Computed values

Measurements on NaBH8O7 (P-1) find a formation enthalpy of -2114.2 kJ/mol (298 K). Within r2SCAN+D3(BJ), NaBH8O7 (space group P-1, triclinic) (remark: doubtful: it includes the strain energy of another functional's geometry) is found to have a heat of formation of -1.32 eV/atom. Experimentally, BaSi2 (Pnma) has a formation enthalpy of -140 kJ/mol (powder, Knudsen effusion vapour pressures). BaSi2 (space group P6/mmm, hexagonal) was studied in PET-MAD-S 1.6 (machine-learned potential), where its heat of formation equals -0.41 eV/atom. La3ScC (space group Pm-3m) was studied in LAK (remark: doubtful: it includes the strain energy of another functional's geometry), where its heat of formation equals 0.10 eV/atom. Hg2SnS2Te (space group Imm2) was studied in PBEsol, where its heat of formation equals -0.19 eV/atom. Within PBEsol, TiNbW2Co8 (space group P3m1, trigonal) is found to have a heat of formation of -0.15 eV/atom. Within PET-OMAD-S (machine-learned potential), PbSiGe2 (space group P3m1) is found to have a heat of formation of 0.23 eV/atom. Pt4GeSi3 (space group Cmc2_1, orthorhombic) was studied in PET-OMAD-S (machine-learned potential), where its heat of formation equals -0.68 eV/atom. Cu2ScGaO4 (space group P-3m1, trigonal) was studied in LDA (remark: doubtful: it includes the strain energy of another functional's geometry), where its heat of formation equals -2.09 eV/atom. Within AM05, In2PAs (space group Cm) is found to have a heat of formation of -0.22 eV/atom. La2MoO6 (space group P-31m, trigonal) was studied in vdW-DF-C09, where its heat of formation equals -2.80 eV/atom. Within PBE, WFePtNi (space group P4mm, tetragonal) is found to have a heat of formation of -0.09 eV/atom. LiNbS3 (space group R3c, rhombohedral) was studied in r2SCAN, where its heat of formation equals -1.12 eV/atom.